* Ag2MnV2F14 [C2/m]: PBE+U unit-cell parameter a 8.916 angstrom, unit-cell parameter b 6.550 angstrom, c lattice constant 9.094 angstrom, β angle of the conventional unit cell 90.70 °
* ordered WGe0.5Si1.5 [Cm], +2% uniaxial strain along [001]: r2SCAN unit-cell parameter a 8.538 angstrom, unit-cell parameter b 3.226 angstrom, c lattice constant 6.617 angstrom, D_calc 10.37 g/cm³, ⟨d_NN⟩ 2.596 angstrom, smallest first-neighbour distance of silicon 2.574 angstrom
* Ag3BO3 [R-3c], -0.75% biaxial strain in the (0001) plane: PBE unit-cell parameter a 9.752 angstrom, c lattice constant 14.70 angstrom, D_calc 6.296 g/cm³, ⟨d_NN⟩ 1.711 angstrom, smallest first-neighbour distance of silver 2.141 angstrom, longest Ag–neighbour distance in the first coordination sphere 2.141 angstrom; vs expt.: unstrained Ag3BO3 (R-3c): a = 9.878, c = 13.512 Å (diffraction)
* CuPt-ordered InGaSb2 [R3m], at 2 GPa: PBEsol unit-cell parameter a 4.408 angstrom, c lattice constant 21.67 angstrom, D_calc 5.850 g/cm³, ⟨d_NN⟩ 2.660 angstrom, smallest first-neighbour distance of antimony 2.614 angstrom, longest Sb–neighbour distance in the first coordination sphere 2.781 angstrom
* HfGe3O8 [Cmmm]: r2SCAN unit-cell parameter a 6.327 angstrom, unit-cell parameter b 6.452 angstrom, c lattice constant 5.950 angstrom, D_calc 7.169 g/cm³, ⟨d_NN⟩ 1.911 angstrom, smallest first-neighbour distance of germanium 1.883 angstrom
* CdZnTe2 [P3m1], -0.5% biaxial strain in the (0001) plane: PBE unit-cell parameter a 4.474 angstrom, c lattice constant 7.457 angstrom, D_calc 5.563 g/cm³, ⟨d_NN⟩ 2.718 angstrom, smallest first-neighbour distance of cadmium 2.808 angstrom, longest Cd–neighbour distance in the first coordination sphere 2.843 angstrom
* NaBS2 [P21/c]: PBEsol unit-cell parameter a 7.231 angstrom, unit-cell parameter b 5.458 angstrom, c lattice constant 10.79 angstrom, D_calc 1.633 g/cm³, ⟨d_NN⟩ 2.045 angstrom, β angle of the conventional unit cell 110.7 °
* RuCo2Ni2Si10 [R-3m], -1% biaxial strain in the (0001) plane: PBEsol unit-cell parameter a 3.735 angstrom, c lattice constant 48.10 angstrom, D_calc 5.292 g/cm³, ⟨d_NN⟩ 2.285 angstrom, smallest first-neighbour distance of cobalt 2.248 angstrom, longest Co–neighbour distance in the first coordination sphere 2.319 angstrom
* zirconium cobalt trihydride [Cmcm]: PBEsol unit-cell parameter a 3.510 angstrom, unit-cell parameter b 10.28 angstrom, c lattice constant 4.229 angstrom, D_calc 6.669 g/cm³, ⟨d_NN⟩ 1.729 angstrom; vs expt.: a = 3.527, b = 10.463, c = 4.343 Å (powder, 298 K, diffraction, on the paper's own axes), density 6.5 g/cm³
* CSiO4 [I4_1md], +2.4% uniaxial strain along [110]: r2SCAN unit-cell parameter a 5.526 angstrom, c lattice constant 7.476 angstrom, D_calc 3.030 g/cm³, ⟨d_NN⟩ 1.413 angstrom, smallest first-neighbour distance of carbon 1.160 angstrom, longest C–neighbour distance in the first coordination sphere 1.160 angstrom
* ordered In0.5GaAl0.5O3 [R3], +3% uniaxial strain along [0001]: PBEsol unit-cell parameter a 5.034 angstrom, c lattice constant 13.98 angstrom, D_calc 6.125 g/cm³, ⟨d_NN⟩ 1.937 angstrom, smallest first-neighbour distance of gallium 1.948 angstrom, longest Ga–neighbour distance in the first coordination sphere 2.134 angstrom
* AgSbF2Br2 [P4mm], -1% biaxial strain in the (001) plane: PBE+D3(BJ) unit-cell parameter a 3.838 angstrom, c lattice constant 8.624 angstrom, D_calc 5.586 g/cm³, ⟨d_NN⟩ 2.478 angstrom, smallest first-neighbour distance of antimony 2.170 angstrom, longest Sb–neighbour distance in the first coordination sphere 2.170 angstrom
* copper(I) chromite [C2/m], at 20 GPa: PBEsol unit-cell parameter a 4.548 angstrom, unit-cell parameter b 2.822 angstrom, c lattice constant 5.947 angstrom, D_calc 6.584 g/cm³, ⟨d_NN⟩ 1.833 angstrom, smallest first-neighbour distance of copper 1.804 angstrom
* NiMn [P4/mmm]: PBEsol unit-cell parameter a 2.478 angstrom, c lattice constant 3.572 angstrom, D_calc 8.600 g/cm³, ⟨d_NN⟩ 2.478 angstrom, smallest first-neighbour distance of nickel 2.478 angstrom, longest Ni–neighbour distance in the first coordination sphere 2.502 angstrom; vs expt.: a = 2.61, c = 3.49 Å (diffraction)
* Nb4AsP3 [Pmm2], -0.75% uniaxial strain along [010]: PBEsol unit-cell parameter a 3.346 angstrom, unit-cell parameter b 3.332 angstrom, c lattice constant 11.40 angstrom, D_calc 7.045 g/cm³, ⟨d_NN⟩ 2.526 angstrom, smallest first-neighbour distance of phosphorus 2.512 angstrom
* Ag2Cr3BiO8 [R-3m]: PBE+U unit-cell parameter a 6.167 angstrom, c lattice constant 16.43 angstrom